According to DFT (PBE), diamond-cubic germanium (Fd-3m) has a Poisson's ratio (Hill average) of 0.193, a Vickers hardness (empirical estimate) of 6.260 GPa, a longitudinal speed of sound in a polycrystal of 4.732 km/s, a transverse speed of sound in a polycrystal of 2.918 km/s and an elastic Debye temperature of 328.8 K. In experiments on it, the Poisson's ratio is 0.278 (diamond cubic, 125 to 375 K), the Vickers hardness is 7.5 GPa (single crystal, 300 K), the longitudinal speed of sound is 5400 m/s, the transverse speed of sound is 3.1 km/s (293 K) and the Debye temperature is 374 K.
According to DFT (r2SCAN), zincblende gallium arsenide (F-43m) has a Poisson's ratio (Hill average) of 0.239, a Vickers hardness (empirical estimate) of 6.886 GPa, a longitudinal speed of sound in a polycrystal of 5.022 km/s, a transverse speed of sound in a polycrystal of 2.940 km/s and an elastic Debye temperature of 342.4 K. In the lab, it shows a Poisson's ratio of 0.24, a microindentation hardness of 7.5 GPa, a longitudinal speed of sound of 5150 m/s, a transverse speed of sound of 3.35 km/s (300 K) and a Debye temperature of 344 K (cubic).
At the DFT (PBEsol) level, magnesium chromite (MgCr2O4) (Fd-3m) (remark: not the ground state) shows a Poisson's ratio (Hill average) of 0.327, a longitudinal speed of sound in a polycrystal of 7.996 km/s, a transverse speed of sound in a polycrystal of 4.053 km/s and an elastic Debye temperature of 621.4 K.
According to DFT (r2SCAN), MgAgAs-type ScAuSn has a Poisson's ratio (Hill average) of 0.284, a longitudinal speed of sound in a polycrystal of 4.357 km/s, a transverse speed of sound in a polycrystal of 2.394 km/s and an elastic Debye temperature of 281.4 K.
At the DFT (PBEsol) level, zinc-blende CdSe (F-43m) shows a Poisson's ratio (Hill average) of 0.364, a longitudinal speed of sound in a polycrystal of 3.607 km/s, a transverse speed of sound in a polycrystal of 1.666 km/s and an elastic Debye temperature of 183.9 K. Experiment gives CdSe (P63mc) a Poisson's ratio of 0.37, a longitudinal speed of sound of 3.86 km/s (single crystal, 300 K, piezoelectrically active mode), a transverse speed of sound of 1.54 km/s (300 K) and a Debye temperature of 181 K.
According to WC, Ti3Sn (Pm-3m) has a Poisson's ratio (Hill average) of 0.371.
At the DFT (PBE) level, rock-salt BaSe (Fm-3m) shows a Poisson's ratio (Hill average) of 0.249, a longitudinal speed of sound in a polycrystal of 3.656 km/s, a transverse speed of sound in a polycrystal of 2.112 km/s and an elastic Debye temperature of 208.9 K.
At the DFT (PBEsol) level, rocksalt strontium telluride shows a Poisson's ratio (Hill average) of 0.246, a longitudinal speed of sound in a polycrystal of 3.619 km/s, a transverse speed of sound in a polycrystal of 2.100 km/s and an elastic Debye temperature of 209.7 K.
According to DFT (LDA), cesium hexabromostannate (Cs2SnBr6) (Fm-3m) has a Poisson's ratio (Hill average) of 0.280, a longitudinal speed of sound in a polycrystal of 2.544 km/s, a transverse speed of sound in a polycrystal of 1.406 km/s and an elastic Debye temperature of 146.3 K.
At the DFT (PBEsol) level, ThPtSn (F-43m) shows a Poisson's ratio (Hill average) of 0.332, a longitudinal speed of sound in a polycrystal of 3.910 km/s, a transverse speed of sound in a polycrystal of 1.962 km/s and an elastic Debye temperature of 222.7 K.
At the PBE+rVV10L level, cubic scandium nitride shows a Poisson's ratio (Hill average) of 0.190, a longitudinal speed of sound in a polycrystal of 9.872 km/s, a transverse speed of sound in a polycrystal of 6.108 km/s and an elastic Debye temperature of 890.1 K. In the lab, it shows a Debye temperature of 721 K.
At the DFT (r2SCAN) level, cubic strontium titanate shows a Poisson's ratio (Hill average) of 0.234, a longitudinal speed of sound in a polycrystal of 8.303 km/s, a transverse speed of sound in a polycrystal of 4.891 km/s and an elastic Debye temperature of 706.4 K. In the lab, it shows a Poisson's ratio of 0.236, a longitudinal speed of sound of 8.03 km/s (perovskite, isotropic aggregate value), a transverse speed of sound of 4.78 km/s (perovskite structure, polycrystal) and a Debye temperature of 490 K.
At the DFT (r2SCAN) level, ReSTe (F-43m) shows a Poisson's ratio (Hill average) of 0.251, a longitudinal speed of sound in a polycrystal of 4.046 km/s, a transverse speed of sound in a polycrystal of 2.334 km/s and an elastic Debye temperature of 276.6 K.
According to DFT (PBE), 3C-silver has a Poisson's ratio (Hill average) of 0.361, a longitudinal speed of sound in a polycrystal of 3.572 km/s, a transverse speed of sound in a polycrystal of 1.664 km/s and an elastic Debye temperature of 213.6 K. Experimentally, it has a Poisson's ratio of 0.367 (fcc), a longitudinal speed of sound of 3.63 km/s (ultrasonic), a transverse speed of sound of 1.656 km/s (298 K, quasi-isotropic) and a Debye temperature of 225 K (fcc).
According to DFT (r2SCAN), thallium (Tl) (Im-3m) has a Poisson's ratio (Hill average) of 0.422, a longitudinal speed of sound in a polycrystal of 1.875 km/s, a transverse speed of sound in a polycrystal of 0.689 km/s and an elastic Debye temperature of 75.13 K. Experimentally, Tl (P63/mmc) has a Poisson's ratio of 0.45 (polycrystal, 295 K), a longitudinal speed of sound of 1630 m/s (293 K) and a transverse speed of sound of 480 m/s. Experimentally, Tl (phase not stated) has a Debye temperature of 78.5 K (calorimetric, Debye fit near T/theta = 0.3).
According to r²SCAN+D4, zinc-blende InP (F-43m) has a Poisson's ratio (Hill average) of 0.283, a Vickers hardness (empirical estimate) of 5.270 GPa, a longitudinal speed of sound in a polycrystal of 4.926 km/s, a transverse speed of sound in a polycrystal of 2.711 km/s and an elastic Debye temperature of 305.7 K. Measurements on InP (F-43m) find a Poisson's ratio of 0.369 (zincblende, single crystal, 300 K, stress and transverse strain within {111} plane, from measured elastic constants, ultrasonic wave velocities), a microindentation hardness of 4.1 GPa, a longitudinal speed of sound of 5.13 km/s (zincblende, 300 K), a transverse speed of sound of 3.08 km/s and a Debye temperature of 420 K.
According to DFT (PBEsol), SrSnO3 (Pm-3m) (on the lattice of SrTiO3) has a Poisson's ratio (Hill average) of 0.297, a longitudinal speed of sound in a polycrystal of 7.882 km/s, a transverse speed of sound in a polycrystal of 4.233 km/s and an elastic Debye temperature of 617.6 K.
At the DFT (r2SCAN) level, rock-salt AgBr (Fm-3m) (started as P21/m) shows a Poisson's ratio (Hill average) of 0.397, a longitudinal speed of sound in a polycrystal of 3.023 km/s, a transverse speed of sound in a polycrystal of 1.252 km/s and an elastic Debye temperature of 145.8 K. Experiment gives AgBr (Fm-3m) a Poisson's ratio of 0.401 (treated as isotropic solid), a longitudinal speed of sound of 3.06 km/s (low temperature, LA phonon velocity near zone centre) and a Debye temperature of 144 K (298 K, calorimetric, fitted to room-temperature data).
According to DFT (PBE), cubic perovskite CaSnO3 (Pm-3m) has a Poisson's ratio (Hill average) of 0.265, a longitudinal speed of sound in a polycrystal of 7.119 km/s, a transverse speed of sound in a polycrystal of 4.028 km/s and an elastic Debye temperature of 560.8 K. As measured, CaSnO3 (orthorhombic, Pnma) has a longitudinal speed of sound of 6.97 km/s (polycrystal). As measured, CaSnO3 (perovskite structure, Pnma) has a transverse speed of sound of 3.87 km/s (polycrystal).
According to DFT (PBEsol), cubic perovskite lead titanate has a Poisson's ratio (Hill average) of 0.276, a longitudinal speed of sound in a polycrystal of 6.296 km/s, a transverse speed of sound in a polycrystal of 3.505 km/s and an elastic Debye temperature of 505.3 K. Experimentally, PbTiO3 (perovskite, P4mm) has a Poisson's ratio of 0.2 (ceramic, approximate). Experimentally, PbTiO3 (P4mm) has a Debye temperature of 337 K (polycrystal, calorimetric, specific heat).
At the DFT (PBEsol) level, GaAl3N4 (P-43m) shows a Poisson's ratio (Hill average) of 0.256, a Vickers hardness (empirical estimate) of 17.47 GPa, a longitudinal speed of sound in a polycrystal of 9.382 km/s, a transverse speed of sound in a polycrystal of 5.371 km/s and an elastic Debye temperature of 806.3 K.
According to DFT (r2SCAN), Rb2WBr6 (Fm-3m) has a Poisson's ratio (Hill average) of 0.287, a longitudinal speed of sound in a polycrystal of 2.303 km/s, a transverse speed of sound in a polycrystal of 1.260 km/s and an elastic Debye temperature of 131.5 K.
At the DFT (PBEsol) level, C15 CaAl2 (Fd-3m) shows a Poisson's ratio (Hill average) of 0.197, a longitudinal speed of sound in a polycrystal of 6.926 km/s, a transverse speed of sound in a polycrystal of 4.254 km/s and an elastic Debye temperature of 507.2 K.
At the DFT (PBE) level, trichromium silicide (Cr3Si) (Pm-3n) shows a Poisson's ratio (Hill average) of 0.239, a longitudinal speed of sound in a polycrystal of 8.264 km/s, a transverse speed of sound in a polycrystal of 4.841 km/s and an elastic Debye temperature of 708.2 K. When it is measured, the Poisson's ratio is 0.286. When Cr3Si (Pm-3n) is measured, the Debye temperature is 439 K (film, Bloch-Grüneisen fit with parallel resistor, resistivity fit).